Calculated properties

monoclinic ordered Mg0.5Zn0.5O (Cm), uniaxial [010] strain of +1.2%
functional: r²SCAN
maximum first-shell Zn–neighbour separation r_max: 1.991 Å
mean transverse normal strain: -0.436 %

FeMgO4Si olivine
functional: r²SCAN
max. atomic spin moment m_s: 3.650 μB

monoclinic ordered Hf0.5Ti0.5SnS4 (C2/m)
functional: HSEsol
calculated VBM–CBM gap: 0.87 eV

rhombohedral ordered Sc0.75Al0.25N (R-3m), uniaxial [0001] strain of -0.8%
functional: GGA-PBEsol
cell volume per atom: 10.4 Å^3/atom

rhombohedral BeK4P2 (R-3m)
functional: GGA-PBE
remark: without LO-TO splitting
highest optical phonon frequency at Γ: 844 1/cm

orthorhombic ordered Sn0.5Ge0.5O2 (Cmmm), +4.5% uniaxial deformation along [100], cell otherwise fixed
functional: GGA-PBEsol
min. optical phonon freq. at Γ (imag. as negative): 139.7 1/cm

tetragonal ordered Sn0.2Si0.3Ge0.5 (I-4m2), (001) plane strained biaxially by +1.2%
functional: GGA-PBEsol
average in-plane normal stress (+ tensile, − compressive): 1.362 GPa

monoclinic ordered ZnS0.875Se0.125 (Pm), uniaxial [010] strain of +1.5%
functional: GGA-PBE
lattice constant a: 6.667 Å
b: 3.930 Å
c-axis length: 12.67 Å
crystal density: 4.135 g/cm³
average nearest-neighbor distance: 2.367 Å
smallest first-neighbour distance of sulfur: 2.341 Å

HfSe2Sn2Te4, two-dimensional (2D) nanosheet, at the lattice parameters of Sn2GeTe4Se2
functional: DFT-LDA
work function: 5.46 eV

rhombohedral ordered Ga0.5Al0.5N (R3m)
functional: DFT-LDA
cell volume per atom: 10.7 Å^3/atom

tetragonal CuSe2Tl (I-42d), (110) plane strained biaxially by -1.5%
functional: PBE+D3(BJ)
energy difference ΔE with respect to the unstrained lattice: 3.095 meV atom⁻¹
average in-plane normal stress (+ tensile, − compressive): -1.300 GPa

tetragonal BrNa2PTl2 (P4mm)
functional: MS2
remark: doubtful
m_h* (harmonic average over directions): 0.594 m₀

CdTe, uniaxial [111] strain of -2.4%
functional: bond-order (force field)
cell volume per atom: 33.7 Å^3/atom
experiment: unstrained CdTe (F-43m): volume 34.01 Å³/atom (diffraction)

monoclinic HfNbO4 (P21)
functional: MACE-MPA-0 (machine-learned potential)
remark: without LO-TO splitting
highest optical phonon frequency at Γ: 633 1/cm

rhombohedral AuBr6LiTa (R3)
functional: MS2
DOS within ~0.2 eV of E_F: 0.642 states/eV per atom

trigonal ordered GaTe0.25Se0.5S0.25 (P3m1), +1% uniaxial deformation along [11-20], cell otherwise fixed
functional: SevenNet-l3i5+D3(BJ) (machine-learned potential)
energy difference ΔE with respect to the unstrained lattice: 0.492 meV atom⁻¹
σ (uniaxial, tension positive): 0.614 GPa

tetragonal ordered Ta0.5Nb0.5Ir (P4/mmm), (001) plane strained biaxially by +0.8%
functional: MACE-MPA-0 (machine-learned potential)
cell volume per atom: 16.4 Å^3/atom

rhombohedral InO3Sc (R32), (0001) plane strained biaxially by +2%
functional: DFT-LDA
calculated min. direct gap: 2.722 eV

InSnO3Br (Pmmm), +1.6% biaxial strain in the (001) plane
functional: MACE-MPA-0 (machine-learned potential)
energy difference ΔE with respect to the unstrained lattice: 6.049 meV atom⁻¹
average in-plane normal stress (+ tensile, − compressive): 3.501 GPa

hexagonal Fe3GeOS4 (P-6m2), (0001) plane strained biaxially by -1.2%
functional: GGA-PBE
magnetic moment: 1.14 μB per atom

orthorhombic Al2As3Ga (Imm2)
functional: GGA-PBEsol
min. optical phonon freq. at Γ (imag. as negative): 80.08 1/cm

tetragonal Ca2H6Hg (I4/mmm)
functional: GGA-PBEsol
DOS within ~0.2 eV of E_F: 0.077 states/eV per atom

pseudobrookite-type MgO5Ti2
functional: GGA-PBE
lattice constant a: 3.753 Å
b: 9.815 Å
c-axis length: 10.12 Å
crystal density: 3.562 g/cm³
average nearest-neighbor distance: 1.899 Å
smallest first-neighbour distance of magnesium: 2.023 Å
experiment: a = 3.739, b = 9.719, c = 10.016 Å (powder XRD, on the paper's own axes), density 3.66 g/cm³ (theoretical full density)

tetragonal HfS4Sn (I-4)
functional: MACE-MPA-0 (machine-learned potential)
Voigt–Reuss–Hill shear modulus: 4.70 GPa
E_Hill: 11.14 GPa
elastic constant C11: 13.77 GPa
elastic constant C12: -3.72 GPa
elastic constant C13: 6.40 GPa
elastic constant C33: 17.03 GPa